DFT results

formula  symmetry  system  functional  remark  result  lab value
Cu2GaScS4  I-42m  -  r2SCAN  -  volume 20 Å³ per atom  -
PdAuAgSn2  P3m1  on the lattice of PdAuCuSn2  HSE06  -  density of states within about 0.2 eV of the Fermi level 0.236 states/eV per atom  -
cubic ordered Si0.25Ge0.75C  P-43m, cubic  -  GFN1-xTB (tight binding)  -  energy of mixing from SiC and GeC in the F-43m structure -57.53 meV/atom  -
Cd3Hg3Se2Te4  Cm  -  r2SCAN  doubtful: the gap is so narrow that the bands may be inverted  electron effective mass 0.03 electron masses  -
Ta2Pd  I4/mmm  -  revTPSS  -  density of states within about 0.2 eV of the Fermi level 0.895 states/eV per atom; mean Fermi velocity 3.898 10⁵ m/s  -
hexagonal lanthanum scandate  P63/mmc, hexagonal  -  r2SCAN  -  volume 15 Å³ per atom  LaScO3 (Pnma): volume = 13.31 Å³/atom (diffraction)
tetragonal ScInAl2N4  P-4m2, tetragonal  -  SevenNet-0 (machine-learned potential)  -  shear modulus (Hill average) 70.77 GPa; Young's modulus (Hill average) 185.9 GPa; elastic constant C11 284.8 GPa; elastic constant C12 69.94 GPa; elastic constant C13 137.4 GPa; elastic constant C33 233.3 GPa  -
tetragonal AgCuPS4  I-4, tetragonal  under biaxial strain of -3% in the (001) plane  r2SCAN  -  strain normal to the (001) plane 4.713 %  -
rhombohedral barium titanate  -  under biaxial strain of +1.6% in the (11-20) plane  HISS  -  computed band gap 4.8 eV  unstrained BaTiO3 (P4mm): band gap = 3.3 eV
rhombohedral MgCdZn5S7  R3m, rhombohedral  -  HSE06  without LO-TO splitting  highest zone-center phonon 405 cm⁻¹  -
monoclinic Sr2Zr3O8  C2/m, monoclinic  -  HSE06  -  computed band gap 5.6 eV  -
rhombohedral MgLa2SnO6  R-3, rhombohedral  +0.8% axial strain in the [0001] direction  PBEsol  -  energy relative to the unstrained cell 0.504 meV/atom; uniaxial stress, positive in tension 1.575 GPa  -
chalcopyrite cadmium tin arsenide  -  +1% axial strain in the [110] direction  PBEsol  -  volume 28 Å³ per atom  -
rhombohedral SnCd4SeTe4  R3m, rhombohedral  -  r²SCAN50  -  computed smallest direct gap 3.085 eV  -
Cs2Al2Sb2S  C2/m  -  PBEsol  -  electron effective mass 0.26 electron masses  -
tetragonal Mg2Sc2Zr  I4/mmm, tetragonal  -  PBEsol  -  lowest optical phonon at the zone centre (negative if imaginary) 119.8 cm⁻¹; resistivity from phonons at 300 K (in the basal plane) 27.16 μΩ cm; resistivity from phonons at 300 K (along c) 78.18 μΩ cm; electron-phonon coupling constant λ 0.439; electrons' mean free path at 300 K 5.677 nm  -
tetragonal Mg2ScZrAu2In2  P-4m2, tetragonal  -  vdW-DF3-opt1  doubtful: it includes the strain energy of another functional's geometry  formation energy -0.5 eV per atom  -
kesterite-type CZTSe  -  under biaxial strain of -1% in the (001) plane  r2SCAN  -  strain normal to the (001) plane 1.214 %  -
rhombohedral BeCdZn2S4  R3m, rhombohedral  under biaxial strain of +3% in the (0001) plane  r2SCAN  -  volume 20 Å³ per atom  -
orthorhombic Si3C  Pmn21, orthorhombic  under biaxial strain of -1.5% in the (100) plane  PBEsol  -  lattice constant a 3.391 Å; lattice constant b 5.682 Å; lattice constant c 5.954 Å; density 2.787 g/cm³; mean distance to the nearest neighbour 1.908 Å; shortest distance from Si to its first shell of neighbours 1.886 Å  -
orthorhombic Ta2TiCN2  Ama2, orthorhombic  -  r2SCAN  -  electron-phonon coupling constant λ 1.133; electrons' mean free path at 300 K 2.906 nm  -
monoclinic magnesium metavanadate  C2/m, monoclinic  -1.2% axial strain in the [100] direction  r2SCAN  doubtful: a label or description may not fit the structure that was computed  static dielectric constant 12  -
Ta4Nb3  P6/mmm  -2.4% biaxial strain in the (0001) plane  HSE06  -  volume 18 Å³ per atom  -
monoclinic Ca3In3S3ICl2  Cm, monoclinic  -  HSE06  doubtful: it includes the strain energy of another functional's geometry  energy of mixing from CaInSCl and CaInSI in the R3m structure -0.300 meV/atom  -